First-principles data

[BEEF-vdW] Ag3Mn3VS8 (R-3m), +0.75% biaxial strain in the (0001) plane: calculated band gap = 0.00 eV
[MACE-MPA-0 (machine-learned potential)] AgInTeSe (Cc), P1 order with 67% unlike pairs: volume = 32.0 Å³/atom
[DFT-HSE06] Sr2FeTaO6 (Fm-3m) (remark: doubtful: it includes the strain energy of another functional's geometry): formation energy = -2.84 eV/atom
[DFT-PBEsol] TiPtGa (P6_3/mmc): calculated band gap = 0.00 eV
[HSE06+D3] C4H10N2O4 (P212121), -1.5% biaxial strain in the (001) plane, other dimensions held: calculated band gap = 6.62 eV; vs experimental value: unstrained C4H10N2O4 (P212121): optical gap 5.1 eV (single crystal, UV-vis absorbance and diffuse reflectance edge)
[DFT (LDA)] Rb3KHg2Pb2 (Pm) (remark: doubtful: the gap is so narrow that the bands may be crossed or inverted): calculated smallest direct gap = 0.252 eV
[DD-r2SCANH] C6H10INO2 (P-1), at 4 GPa: calculated band gap = 6.31 eV
[rVV10] C2N4O4Te3 (C2/c), +1.2% uniaxial strain along [010] (remark: doubtful: the cell isn't fully relaxed): volume = 17.5 Å³/atom
[PET-MAD-S 1.6 (machine-learned potential)] ScWF6 (Fm-3m) (remark: without LO-TO splitting): highest zone-center phonon frequency = 567 cm-1
[DFT-r2SCAN] D022 niobium trialuminide (I4/mmm): formation energy = -0.49 eV/atom
[DFT-r2SCAN] FeNi4Zn2Sn (P4/mmm), on the lattice of FeIr4Zn2Sn (remark: doubtful): orbital moment of the most magnetic element = 0.057 μB
[DFT-r2SCAN] Nb3Ru6AlNi2 (Immm), on the lattice of Nb3Ru6Ti2Al: mean distance to the nearest neighbour = 2.659 Å, mean distance from the Ni site to its 8 nearest neighbours = 2.705 Å
[DFT-PBEsol] W3Ir (Pm-3n), on the lattice of V3Ir: density of states within about 0.2 eV of the Fermi level = 0.759 states/eV per atom
[SevenNet-0 (machine-learned potential)] ordered SnS0.2Se0.8 (C2/m): volume = 27.2 Å³/atom
[DFT-r2SCAN] Zr6GaSi (P-6m2): volume = 20.3 Å³/atom
[DFT-r2SCAN] Zr2MnIr2CuAl2 (Fmm2), +2.25% biaxial strain in the (100) plane: density of states within about 0.4 eV of the Fermi level = 0.380 states/eV per atom, energy relative to the unstrained cell = 14.62 meV/atom, mean in-plane stress, positive in tension = 6.659 GPa